Simulation summary

| Compound | Symmetry | System | Theory | Result | measured |
|---|---|---|---|---|---|
| SnZrTe4 (tin zirconium telluride) | - | 2D sheet, +2% biaxial strain in its plane | GGA-PBE | average nearest-neighbor distance 2.937 Å; vertical height h between the lowest and highest atoms 3.508 Å; shortest Te–neighbor distance in the first coordination shell 2.925 Å; longest Te–neighbour distance in the first coordination sphere 3.083 Å | - |
| BaCaMg4P4 | P2/m | +3% biaxial strain in the (100) plane, other dimensions held | r²SCAN | CBM effective mass 0.39 m_e | - |
| intermetallic Ag3Ga3Sn2 | Pmm2 | - | GGA-PBE | volume 20.9 Å^3/atom | - |
| Pd3CoGe2Si2 | Pm | at 3 GPa | r²SCAN | longest Si–neighbour distance in the first coordination sphere 2.690 Å; ΔV/V -1.782 % | - |
| ScLuSi2O7 | C2 | - | optB88-vdW | CBM effective mass 2.20 m_e | - |
| Y2InGaO6 | P-6m2 | - | GGA-PBE | heat of formation -2.65 eV atom⁻¹ | - |
| CaAgAs (calcium silver arsenide) | P-62m | +0.8% biaxial strain in the (0001) plane | PBE+D3(BJ) | volume 21.1 Å^3/atom | unstrained CaAgAs (P-62m): volume 21.32 Å³/atom (diffraction) |
| ordered Ge2.5Si0.5N4 | R-3m | - | PET-OMat-S (machine-learned potential) | lowest ω_opt(Γ) (< 0 if imaginary) 147.2 cm⁻¹ | - |
| LaAu | Cmcm | - | GGA-PBE | electronic DOS in a window of about ±0.2 eV centered on the Fermi energy 0.743 states/eV per atom; ⟨vF⟩ 4.259 10⁵ m/s | - |
| NbCrGe (niobium chromium germanide) | P-62m | +4.5% uniaxial strain along [0001], other dimensions held | PET-MAD-S 1.6 (machine-learned potential) | strain-induced change in total energy 23.85 meV per atom; longitudinal stress in uniaxial tension (+) or compression (−) 10.99 GPa | - |
| TaPO5 | C2/c | -1.2% biaxial strain in the (100) plane | GGA-PBEsol | calculated Eg (direct) 3.675 eV | - |
| Zn2CaNSb | Pmmm | - | GGA-PBEsol | electronic DOS in a window of about ±0.2 eV centered on the Fermi energy 0.284 states/eV per atom | - |
| VW2MoS8 | P3m1 | on the lattice of TaW2MoS8 | PBE+D3(BJ) | electronic DOS in a window of about ±0.4 eV centered on the Fermi energy 0.149 states/eV per atom; spin polarization P close to the Fermi level -26.62 %; maximum local spin moment 0.747 Bohr magnetons | - |
| AlSi2TaO8 | I-4m2 | on the lattice of ScSi2TaO8 | GGA-PBEsol | CBM effective mass 1.30 m_e | - |
| InBPAs | Pmm2 | - | GGA-PBEsol | volume 18.7 Å^3/atom | - |
| Sr3HfRuO7 (strontium hafnium ruthenium oxide) | I4mm | - | MACE-MPA-0 (machine-learned potential) | arithmetic mean of the Voigt and Reuss shear moduli 66.15 GPa; E_VRH 170.7 GPa; single-crystal elastic constant C11 240.7 GPa; single-crystal elastic constant C12 70.82 GPa; single-crystal elastic constant C13 90.51 GPa; single-crystal elastic constant C33 237.4 GPa | - |